Computed values

[PET-OMAD-S (machine-learned potential)] Ir2Cu3Al3 (P-6m2): cell volume per atom = 14.3 Å³/atom
[PBE+D3(BJ)] ReS2TaTe2 (P3m1), -1.5% biaxial strain in the (0001) plane: cell volume per atom = 20.3 Å³/atom
[PBE] InN3Sc2 (P-3m1), +1.6% biaxial strain in the (0001) plane: cell volume per atom = 12.2 Å³/atom
[SevenNet-0 (machine-learned potential)] tetragonal SRO (I4/mcm): cell volume per atom = 12.5 Å³/atom [experiment: SrRuO3 (Pnma): volume = 12.08 Å³/atom (diffraction)]
[PBEsol] CoOPdS (R3m): cell volume per atom = 12.5 Å³/atom
[PW91] Ge5Si3 (P-43m): cell volume per atom = 22.8 Å³/atom
[r²SCAN] HfNbO8Ti2 (Pmmm), -3.6% biaxial strain in the (001) plane: cell volume per atom = 10.7 Å³/atom
[PBE+U] FeHg4InO7 (P63/mmc): cell volume per atom = 15.8 Å³/atom
[SevenNet-0 (machine-learned potential)] BiFe3GaY (P-6m2), -1.5% uniaxial strain along [1-100]: cell volume per atom = 17.7 Å³/atom
[PBE] NiAs-type titanium arsenide (P63/mmc), +0.8% biaxial strain in the (0001) plane: cell volume per atom = 18.2 Å³/atom
[PBEsol] aluminium phosphide (R-3m): cell volume per atom = 21.2 Å³/atom
[PBE] Al2O5Zn2 (P63/mmc): cell volume per atom = 10.6 Å³/atom
[revPBE] CCrNTa (Pmm2), at 4 GPa (remark: doubtful): cell volume per atom = 9.7 Å³/atom
[GFN1-xTB (tight binding)] Pt3Se10Ti2 (P-3m1): cell volume per atom = 18.7 Å³/atom
[PET-OMat-S (machine-learned potential)] Sr5Si3 (I4/mcm), +1% biaxial strain in the (001) plane: cell volume per atom = 32.9 Å³/atom [experiment: unstrained Sr5Si3 (I4/mcm): volume = 32.17 Å³/atom (298 K, diffraction)]
[SevenNet-l3i5 (machine-learned potential)] Bi2O6PbSn (R-3): cell volume per atom = 16.9 Å³/atom
[MACE-MPA-0 (machine-learned potential)] AlAs2Ga (R3m): cell volume per atom = 23.5 Å³/atom
[r²SCAN] S3Se2Zn5 (Cm): cell volume per atom = 20.8 Å³/atom
[PBEsol] NbO4Ti (I-4m2), -1.6% uniaxial strain along [110]: cell volume per atom = 12.1 Å³/atom
[PBEsol] Cd2HgS4Zn (Cm): cell volume per atom = 21.9 Å³/atom
[rVV10] rock-salt cesium fluoride (Fm-3m): cell volume per atom = 26.8 Å³/atom [experiment: volume = 27.11 Å³/atom (diffraction)]
[CHGNet 0.3.0 (machine-learned potential)] TiNbN2 (P4/mmm), +0.8% biaxial strain in the (110) plane: cell volume per atom = 10.4 Å³/atom
[PBEsol] Ge3O8Si (C2): cell volume per atom = 14.7 Å³/atom
[LDA] AlGaIn2Sb4 (Cm), +3% biaxial strain in the (001) plane: cell volume per atom = 31.8 Å³/atom